First-principles data

Cu$_{2}$C$_{2}$N$_{2}$SeS (P3m1) (superlattice with a 1 + 1 repeat) was studied in MACE-MPA-0 (machine-learned potential), where its volume equals 18.9 Å³/atom. W$_{3}$Sn (Pm$\bar{3}$n) was studied in PET-OMAD-S (machine-learned potential), where its volume equals 16.5 Å³/atom. Within DFT-PBEsol, PdPtSe$_{4}$ (Pca2$_{1}$) (superlattice with a 2 + 2 repeat) is found to have a volume of 19.3 Å³/atom. Within DFT-r2SCAN, YCu$_{2}$Ni$_{2}$In (Imm2) (superlattice with a 1 + 1 repeat) is found to have a volume of 14.9 Å³/atom. When PdGa (P213) is measured, the volume is 14.68 Å³/atom (295 K, diffraction). Within DFT-PBEsol, PdGa (Pm$\bar{3}$m) is found to have a volume of 14.4 Å³/atom. Within WC, Ca4CdSn2 (R-3m) is found to have a volume of 30.3 Å³/atom. ordered ZrIn$_{0.5}$Al$_{0.5}$ (Cmmm) was studied in MACE-MPA-0 (machine-learned potential), where its volume equals 20.8 Å³/atom. In the lab, Ca2AuN (Cmcm) shows a volume of 19.89 Å³/atom (diffraction). orthorhombic Ca2AuN (Cmcm) was studied in DFT-PBEsol, where its volume equals 19.2 Å³/atom. Within DFT-r2SCAN, InCrFBrCl (Pmmm) (superlattice with a 3 + 3 repeat) is found to have a volume of 22.3 Å³/atom. CoPt$_{2}$NiAl$_{4}$ (Pmmm) was studied in MACE-MPA-0 (machine-learned potential) (remark: doubtful: it relaxed to a cell whose proportions differ from the given one's by over 8%), where its volume equals 13.2 Å³/atom. Hf2ZrN (Cmmm) was studied in DFT-r2SCAN, where its volume equals 17.7 Å³/atom. Within DFT-PBEsol, La$_{2}$Pd$_{2}$Ag (Cmmm) is found to have a volume of 23.5 Å³/atom. Within DFT-PBEsol, YCoFeSiGe (Pmn2$_{1}$) (superlattice with a 2 + 2 repeat) is found to have a volume of 14.9 Å³/atom. Within DFT-r2SCAN, SrMg$_{2}$AsP (Cmme) (superlattice with a 2 + 2 repeat) is found to have a volume of 23.5 Å³/atom. La$_{2}$ZrTiSiGe (P222) (superlattice with a 2 + 2 repeat) was studied in DFT-PBEsol, where its volume equals 23.1 Å³/atom. Experiment gives PdCu (Pm-3m) a volume of 13.34 Å³/atom (diffraction). CsCl-type PdCu was studied in rev-vdW-DF2, where its volume equals 13.3 Å³/atom.